Compound  Space group  Method  V/N [Å³/atom]  experiment
Al2CaO4  P6_322  HSE06 hybrid DFT  13  Al2CaO4 (P21/c): volume = 12.73 Å³/atom (diffraction)
TiLi2TeO6  Pnn2  HSE06 hybrid DFT  10  -
CrMn2SbO6  R3  r2SCAN+U  11  CrMn2SbO6 (P21/c): volume = 10.63 Å³/atom (300 K, diffraction)
Zn3Nb3N  Fd-3m  r2SCAN meta-GGA  14  -
MnSrTeO6  P312  r2SCAN meta-GGA  13  -
ScAgSeS  R3m  r2SCAN meta-GGA  22  -
BaSr2P2O8  R3m  r2SCAN meta-GGA  14  -
Ho3GaTe2  C2/m  r2SCAN+rVV10  27  -
K3YF6  P21/c  r2SCAN0  18  -
AlFeO3  R-3  r2SCAN+U  9  AlFeO3 (Pna21): volume = 9.82 Å³/atom (30 K, diffraction)
Bi2Sc3Se  Fddd  r2SCAN meta-GGA  25  -
Fe5SiO8  P21/c  r2SCAN+U  11  -
In3RbS5  P2/m  HSE06 hybrid DFT  25  -
SrCu4Ag  Cmmm  r2SCAN meta-GGA  17  -
ZnPtBa2  R3m  r2SCAN+rVV10  37  -
MnMg4Te4Se  I-4  r2SCAN+rVV10  31  -
Ba2HfS4  I4/mmm  r2SCAN meta-GGA  28  -
Mg2Ag3SbO6  R-3c  r2SCAN meta-GGA  13  -
ZnV3  Pm-3n  r2SCAN meta-GGA  14  -
LiTaO3  R-3c  B3LYP  11  LiTaO3 (R3c): volume = 10.57 Å³/atom (293 K, diffraction)
TiBaOF4  Pbcn  HSE06 hybrid DFT  16  TiBaOF4 (Pbcm): volume = 14.02 Å³/atom (diffraction)
GaFe6  C2/m  r2SCAN meta-GGA  12  -
Ce4N3F  Cmmm  r2SCAN meta-GGA  17  -
AlZnON  Pmc2_1  HSE06 hybrid DFT  11  -
ZnIrPr2  P2_1/m  r2SCAN meta-GGA  25  -
Sc2YN3  Immm  r2SCAN meta-GGA  13  -
arsenopyrite-type RuSbTe  -  r2SCAN+rVV10  22  -
In2Sc5O2  Imma  r2SCAN meta-GGA  19  -
Ti3Mg  P6_3/mmc  r2SCAN meta-GGA  19  -
defect chalcopyrite Ga2CdS4  I-4  HSE06 hybrid DFT  23  volume = 22.37 Å³/atom (diffraction)
Sn3Ag5  Cmcm  r2SCAN meta-GGA  21  -
Sr2Au6Zn3  R-3c  r2SCAN meta-GGA  20  -